Simulation summary

| Compound | Symmetry | Case | observed | Method | Remark | Result |
|---|---|---|---|---|---|---|
| Ba2AuCu3As4 | C222 | Sn substituting for As (site 1 of 3), 1 in 12 | - | r2SCAN meta-GGA | - | substitution energy 0.49 eV |
| Ti5Ta5W2 | C2/m | - | - | r2SCAN meta-GGA | - | unit-cell parameter a 13.77 angstrom; cell length b 4.580 angstrom; c-axis lattice parameter 7.957 angstrom |
| YZnSn$_{2}$ | - | (100)-oriented film, about 9 Å thick, with Ge for the outermost Sn | - | DFT (PBEsol) | - | average DOS within approximately ±0.2 eV of the Fermi level 0.477 states/eV per atom |
| ReSeTe | P$\bar{1}$ | nanosheet, 2 layers | - | HSE06+D3 | - | average nearest-neighbour interatomic distance 2.514 angstrom; z$_{max}$ − z$_{min}$ of the atomic positions 10.51 angstrom; average layer spacing d$_{avg}$ 6.773 angstrom |
| WIr$_{2}$Rh | Amm2 | neutral W-on-Rh antisite defect (WRh), 32-atom cell | - | HISS | - | average DOS within approximately ±0.4 eV of the Fermi level 0.402 states/eV per atom |
| KCr3S5 | C2/m | neutral Cr vacancy (site 4 of 4), 36-atom cell | - | r2SCAN meta-GGA | not the ground state | net spin magnetisation per cell 30 μ_B; maximum local spin moment 2.881 μ_B |
| Ba$_{2}$Mg$_{4}$Sn$_{3}$Bi | P$\bar{4}$m2 | neutral Bi-on-Ba antisite defect (BiBa), 30-atom cell | - | BEEF-vdW | doubtful | average DOS within approximately ±0.4 eV of the Fermi level 0.275 states/eV per atom |
| Al$_{3}$GaInSb$_{5}$(11$\bar{2}$0) | R3m, #160 | slab thickness = 8.8 Å | - | HISS | doubtful: it includes the strain energy of another functional's geometry | surface energy σ 0.60 J/m^2 |
| Mg$_{4}$YCu$_{2}$ | R$\bar{3}$m | - | - | DFT-LDA | - | average DOS within approximately ±0.2 eV of the Fermi level 0.340 states/eV per atom |
| Ga$_{6}$Al$_{2}$N$_{5}$P$_{3}$ | Pm | - | - | DD-RSH-CAM | - | calculated largest gap near E$_{F}$ 1.088 eV; calculated gap between the highest occupied and lowest unoccupied levels 1.088 eV |
| Ag$_{4}$TaNb$_{3}$O$_{12}$ | Im$\bar{3}$m | - | - | DD-r2SCANH+SOC | - | calculated energy gap 3.12 eV |
| La5Rh2Ge | Fmmm | neutral La-on-Rh antisite, 32-atom cell, from the pure elements | - | r2SCAN+SOC | - | energy of formation 2.96 eV |
| chalcopyrite MgSiP2 | I-42d | In substituting for Mg, 1 in 10 | - | SCAN+rVV10 | doubtful: it includes the strain energy of another functional's geometry | substitution energy 1.97 eV |
| Cr$_{4}$Rh$_{4}$Ni$_{5}$ | I4/m | (110) surface, 13.0 Å film | - | r2SCAN meta-GGA | - | calculated energy gap 0.00 eV |
| Pd$_{6}$InSn$_{7}$ | Cm | - | - | PET-OMAD-S (machine-learned potential) | - | average volume per atom 20.6 A^3/atom |
| Fe$_{4}$Se$_{3}$S$_{3}$ | R32 | - | - | DFT (PBEsol) | - | average volume per atom 14.5 A^3/atom |
| Sr$_{5}$Ga$_{2}$ | C2/c | (001) surface, 8.1 Å film | - | r2SCAN meta-GGA | - | WF 2.69 eV |
| Ag$_{3}$AuSn$_{4}$Sb$_{4}$ | Pc | - | - | DFT (PBEsol) | - | E$_{form}$ 0.02 eV/atom |
| CdZn$_{3}$Se$_{3}$Te | R3m | Ag-on-Cd substitution (AgCd), 1 in 4 | - | EV93 | - | calculated largest gap near E$_{F}$ 1.304 eV; calculated gap between the highest occupied and lowest unoccupied levels 0.000 eV |
| Ba$_{5}$Pt$_{2}$In | Fmmm | neutral Ba vacancy (VBa) (14-fold site), 32-atom cell | - | r2SCAN meta-GGA | - | avg. 1NN radial relaxation around the defect (+ outward, − inward) -0.060 angstrom; maximum displacement of a host atom from its unrelaxed position 0.257 angstrom |
| SnS$_{2}$ | I4$_{1}$/amd | Ir-on-Sn substitution (IrSn), 1 in 8 | - | DFT (PBEsol) | doubtful | net spin magnetisation per cell 0.309 μ_B; maximum local spin moment 0.072 μ_B |
| Nb$_{8}$Ge | Fmmm | (100) surface, 9.2 Å film | - | r2SCAN meta-GGA | - | average DOS within approximately ±0.2 eV of the Fermi level 1.056 states/eV per atom |
| MgRuCoGe | F-43m | - | - | SevenNet-l3i5 (machine-learned potential) | without LO-TO splitting | highest optical phonon frequency at Γ 286 cm⁻¹ |
| Fe13Co3 | P4/mmm | neutral Co vacancy (site 1 of 3), 32-atom cell | - | DFT (PBEsol) | - | average DOS within approximately ±0.4 eV of the Fermi level 0.872 states/eV per atom; DOS spin polarization near E$_{F}$ 16.47 %; net spin magnetisation per cell 68.52 μ_B; maximum local spin moment 2.501 μ_B |
| MnFeNi2 | R3m | (11-20) surface, 7.3 Å film | - | DFT (PBEsol) | doubtful | net magnetization 0.63 Bohr magnetons per atom |
| Ca4Ga2N | I41/amd | - | - | r2SCAN meta-GGA | - | compression modulus 50 GPa |
| In4GaAl3Sb8 | R3m | neutral Sb vacancy (next to 1 Ga and 3 In), 32-atom cell | - | r2SCAN meta-GGA | - | avg. 1NN radial relaxation around the defect (+ outward, − inward) -0.201 angstrom; maximum displacement of a host atom from its unrelaxed position 0.358 angstrom |
| K2NaTlI4 | P2/m | Te substituting for I (next to 3 K, 2 Na and 1 Tl), 1 in 16 | - | EV93 | - | net spin magnetisation per cell 1.022 μ_B; maximum local spin moment 0.327 μ_B |
| MgSc$_{2}$Hf | R$\bar{3}$m | (10$\bar{1}$0) surface, 4.6 Å film | - | HSE12 | - | calculated energy gap 0.00 eV |
| chalcopyrite AgInSe$_{2}$ | - | As-on-In substitution (AsIn), 1 in 8 | undoped AgInSe2 (I-42d): band gap 1.19 eV (optical transmission edge) | HSE03 | - | calculated largest gap near E$_{F}$ 0.715 eV; calculated gap between the highest occupied and lowest unoccupied levels 0.715 eV |
| MgCd$_{4}$Se$_{2}$Te$_{3}$ | Cm | (010) surface, 6.7 Å film | - | HISS | - | ionization energy 6.26 eV |
| Mn$_{2}$CoO$_{6}$ | P$\bar{3}$1m | nanosheet, 1 layer | - | HSE06+D3(BJ) | - | calculated energy gap 2.89 eV |